Computed values

crystal; symmetry; case; functional; remark; result; measured
CdP4 (cadmium phosphide); P21/c; using the MgP4 cell parameters; r²SCAN+D4; -; computed lowest direct bandgap 0.559 eV; unstrained CdP4 (P21/c): band gap 0.91 eV
GaAl3BAs5; R3m; -; DFT-r2SCAN; -; computed lowest direct bandgap 0.462 eV; -
LiNbSeO6; R3; on the lattice of LiNbTeO6; DFT-HSE06; -; computed lowest direct bandgap 2.973 eV; -
CuAlTe2 (copper aluminum telluride); Pm; under 2 GPa pressure; DD-PBE0; -; computed lowest direct bandgap 1.348 eV; CuAlTe2 (chalcopyrite, I-42d) at ambient pressure: band gap 2.06 eV (300 K)
1T-HfSe2; -; -; LDA+SOC; doubtful: the gap is so narrow that the bands may be crossed or inverted; computed lowest direct bandgap 1.012 eV; smallest direct gap 2.02 eV (1T, reflectivity)
OSZn2; Cm; -; DFT-HSE06; -; computed lowest direct bandgap 2.134 eV; -
Ca2LiPSe; P4/mmm; biaxial ε∥ = -3%, (001) plane; evGW0@r²SCAN; -; computed lowest direct bandgap 2.821 eV; -
Zn2GeSiN4; I-4; -3% biaxial strain in the (001) plane; DD-RSH-CAM; -; computed lowest direct bandgap 4.843 eV; -
InGa2AlSb4 (indium gallium aluminum antimonide); I-4; +1% strain applied along the [110] axis; DFT-HSE06; -; "computed lowest direct bandgap 0.911 eV; strain energy Es 0.762 meV per atom; tension-positive uniaxial stress 0.798 GPa"; -
CsCuSe (cesium copper selenide); Cmcm; -; DFT-HSE06; -; computed lowest direct bandgap 2.540 eV; -
MgZnO2; P-4m2; at 15 GPa; DFT-HSE06; -; computed lowest direct bandgap 4.032 eV; MgZnO2 (alloy, P63mc): band gap 4.5 eV (film)
δ-GaSe; -; +1% strain applied along the [11-20] axis; RS-DDH; -; computed lowest direct bandgap 1.796 eV; GaSe (P63mc): band gap 3.0 eV (film, 2 layers, 77 K, scanning tunnelling spectroscopy)
GeSi2; P3m1; uniaxial strain ∥ [0001]: +2.4%, transverse dimensions constant; GLLB-SC; -; computed lowest direct bandgap 1.750 eV; -
HfO8Si2Sn; P2/m; -; DFT-PBEsol; -; computed lowest direct bandgap 2.016 eV; -
Ga2AlP2Sb; I-4m2; -; evGW0@r²SCAN; -; computed lowest direct bandgap 1.479 eV; -
BKNa2P2; I4/mmm; -; DFT-HSE06; -; computed lowest direct bandgap 2.465 eV; -
rock-salt YN; Fm-3m; +2.4% shear strain between [001] and [110]; M08-HX; -; computed lowest direct bandgap 3.877 eV; unstrained YN (Fm-3m): smallest direct gap 1.45 eV (powder, optical absorption edge)
PtS4Se2Sn2; C2/m; +1% (100) biaxial strain, out-of-plane dimension fixed; HSE06+D3(BJ); -; computed lowest direct bandgap 1.922 eV; -
Sc2SeTe2; Cc; +3% shear deformation between [010] and [001]; optB88-vdW; -; computed lowest direct bandgap 0.565 eV; -
ScCuSe2 (scandium copper selenide); R-3m; -; DFT-HSE06; -; computed lowest direct bandgap 2.707 eV; -
beta-O3Te; -; +1.5% strain applied along the [0001] axis; DFT-HSE06; -; computed lowest direct bandgap 2.815 eV; -
ZnSnSb2 (zinc tin antimonide); I-42d; biaxial ε∥ = +1.5%, (110) plane; DFT-HSE06; -; "computed lowest direct bandgap 0.276 eV; strain energy Es 4.687 meV per atom; mean biaxial stress (tension positive) 1.667 GPa"; unstrained ZnSnSb2 (chalcopyrite, I-42d): band gap 0.4 eV (298 K)
Cd8S6SeTe; R3m; -; r²SCAN50; -; computed lowest direct bandgap 2.812 eV; -
CsLiTeCl6; P312; at 4 GPa; DFT-HSE06; -; computed lowest direct bandgap 3.260 eV; -
Mo2S7SeW2; P3m1; -; HISS+SOC; -; computed lowest direct bandgap 1.387 eV; -
Na2YBiTe4 (sodium yttrium bismuth telluride); P2/m; -; DFT-HSE06; -; computed lowest direct bandgap 2.094 eV; -
ZnInAlTe4 (zinc indium aluminum telluride); I-4; -; DFT-HSE06; -; computed lowest direct bandgap 1.934 eV; -
SrNa6F8 (strontium sodium fluoride); R-3; -; DFT (LDA); -; computed lowest direct bandgap 5.295 eV; -
PtS (platinum sulfide); P42/mmc; -2.4% (110) biaxial strain, out-of-plane dimension fixed; DFT-PBEsol; -; computed lowest direct bandgap 0.720 eV; unstrained PtS (P42/mmc): band gap 0.64 eV (thermal gap)
emplectite (BiCuS2); -; under 4.5 GPa pressure; HISS; -; computed lowest direct bandgap 1.873 eV; BiCuS2 (Pnma) at ambient pressure: band gap 1.65 eV
NaAgAu2Se2; C2/m; -; DFT-HSE06; -; computed lowest direct bandgap 2.534 eV; -
Hf2ZrTiO8; Imm2; -; DFT-HSE06; -; computed lowest direct bandgap 4.366 eV; -